First-principles data

Task: estimate the r2SCAN+D3(BJ) result for Mg2HgZn2S5 (R3m) (remark: doubtful: it includes the strain energy of another functional's geometry).
Answer: formation energy from the elements -1.12 eV/atom

Q: What does r²SCAN give for Sc2SiS (R-3m)?
A: The lowest zone-center optical phonon frequency (negative if imaginary) is 186.9 cm⁻¹.

Q: What does HSE give for ordered Ta0.2Nb0.8 (R-3m, rhombohedral) (remark: without LO-TO splitting)?
A: The highest-frequency Γ mode without LO–TO splitting is 192 cm⁻¹.

Q: What does LAK give for La4CSeS2 (P2/m, monoclinic) (remark: doubtful: it includes the strain energy of another functional's geometry)?
A: The formation energy from the elements is -1.82 eV/atom.

Q: What does HSE give for TiNbMo3 (R3m, rhombohedral)?
A: The calculated bandgap is 0.00 eV.

Task: estimate the GGA-PBEsol result for MgZnGeS4 (I-4, tetragonal).
Answer: average electron effective mass 0.27 m0

Task: estimate the r²SCAN result for SrHfO3 (Cmcm, orthorhombic).
Answer: static εr 23.3
As measured, SrHfO3 (orthorhombic perovskite, Pnma) has a static permittivity of 26.2 (300 K, parallel-plate capacitance).

Task: estimate the PET-OMat-S (machine-learned potential) result for KAg2Sb (Fm-3m, cubic).
Answer: polycrystalline longitudinal elastic wave velocity vl 2.594 km s⁻¹, isotropic aggregate VS 0.818 km s⁻¹ and elastic Debye temperature θD 95.56 K

Task: estimate the GGA-PBEsol result for GeSiC (P3m1, trigonal).
Answer: lowest zone-center optical phonon frequency (negative if imaginary) 81.94 cm⁻¹

Task: estimate the HSE result for D022 VPd3 (I4/mmm, tetragonal) (+2% biaxial strain in the (001) plane, other dimensions held).
Answer: calculated bandgap 0.00 eV

Q: What does HSE give for Ag3In (P6_3/mmc, hexagonal)?
A: The calculated bandgap is 0.00 eV.

Task: estimate the r²SCAN result for GaAl4As4Sb (Imm2).
Answer: formation energy from the elements -0.50 eV/atom